First-principles data

HSE06 gives K$_{2}$Ag$_{2}$ThSe$_{4}$ (potassium silver thorium selenide) (C2/m) a calculated least direct gap of 1.87 eV.
r2SCAN gives Lu$_{3}$YC$_{3}$ (lutetium yttrium carbide) (R3c) an energy of formation of -0.47 eV/atom.
r2SCAN predicts that intermetallic Cu$_{4}$Zn$_{3}$Sn (Im-3m) has a redness a* less yellowness b* of -5.0.
HSE06 gives AlN (P6122) a calculated band gap of 1.95 eV. In experiments on AlN (phase not stated), the band gap is 6.2 eV (298 K, second group's measurement, ±0.1 eV, optical absorption).
r2SCAN predicts that Sc$_{14}$TiS$_{18}$ (scandium titanium sulfide) (C2/m) has a net moment of 0.00 μB/atom.
r2SCAN predicts that Ni$_{2}$Si (nickel silicide) (P-62m) has a net moment of 0.00 μB/atom.
r2SCAN gives the (110) surface of Li2MgGa (P-43m) a surface energy of 0.84 J/m2.
r2SCAN gives Ca$_{6}$GeO$_{8}$ (Fm-3m) a calculated band gap of 3.24 eV.
PBEsol predicts that intermetallic La$_{2}$YMg$_{2}$ (I4/mmm) has a bulk modulus of 32 GPa.
r2SCAN+rVV10 gives ZnGeAs$_{2}$ (P-42c) a net moment of 0.00 μB/atom.
r2SCAN predicts that intermetallic MnOs$_{8}$Cu (P-3m1) has a net moment of 0.00 μB/atom.
r2SCAN gives the Mg$_{2}$GeTa$_{2}$O$_{9}$(01-18) surface (R3c) a surface energy of 1.38 J/m2.
HSE06+D3 predicts that orthorhombic SiS2 (Ibam) has an energy of formation of -0.74 eV/atom. Experimentally, it has a formation enthalpy of -250 kJ/mol (298 K, thermochemical tables).
r2SCAN+rVV10 gives Lu$_{2}$PSe (P6$_{3}$/mmc) a plasma frequency along a of 4.91 eV, a plasma frequency along b of 4.91 eV, a plasma frequency along c of 1.43 eV and a highest plasma frequency of any direction of 4.91 eV.
r2SCAN+rVV10 gives TiTl$_{4}$O$_{3}$S (P2$_{1}$/m) a density of 7.61 g/cm³ and a cohesive energy of 4.39 eV/atom.
HSE06 predicts that HfDy$_{16}$CaSe$_{8}$S$_{19}$ (Cm) (remark: 4f levels left out) has a calculated band gap of 0.96 eV.